Simulation summary

1. InGa2BAsP3 (Cm, monoclinic): HSE reciprocal of the direction-averaged inverse hole effective mass 0.230 mₑ, ΔE_mix vs. Cm InGa2BAs4 and Cm InGa2BP4 33.74 meV per atom
2. Sc3NiCu2 (Cmmm, orthorhombic), (001) plane strained biaxially by +3%: r²SCAN maximum first-shell bond length around copper 2.847 Å, strain along the (001) plane normal -2.826 %
3. CsSrBr3 (Pnma, orthorhombic): GGA-PBEsol ΔHf -2.2 eV atom⁻¹
4. TiMo5CuAg (Pmm2, orthorhombic): HSE calculated E_gap 0.0 eV
5. Ti2Sn (P63/mmc, hexagonal): LDA+SOC (remark: doubtful) density of states N(E) averaged over approximately EF ± 0.2 eV 0.628 states/eV per atom
6. Sr2AuN (R-3m, rhombohedral): r²SCAN atomic volume 24 Å3/atom [observed: Sr2AuN (Cmcm): volume = 23.61 Å³/atom (diffraction)]
7. Cs2H6GeO6 (R-3, rhombohedral): GGA-PBEsol ΔHf -1.4 eV atom⁻¹
8. Sn7Ge3PbSi (P3m1, trigonal): optPBE-vdW atomic volume 33 Å3/atom
9. ordered Hf0.5Zr0.5O2 (P-4m2, tetragonal), strained +1.5% in shear between [001] and [110]: HSE calculated lowest direct bandgap 6.059 eV
10. Rb3VSe4 (I-43m, cubic): DD-r2SCANH calculated E_gap 3.1 eV
11. ZrZnIn (P63/mmc, hexagonal): HSE (remark: doubtful: it includes the strain energy of another functional's geometry) ΔHf -0.2 eV atom⁻¹
12. ScSbO4 (Cmmm, orthorhombic): PET-OMAD-S (machine-learned potential) (remark: without LO-TO splitting) highest Γ-point phonon frequency 736 1/cm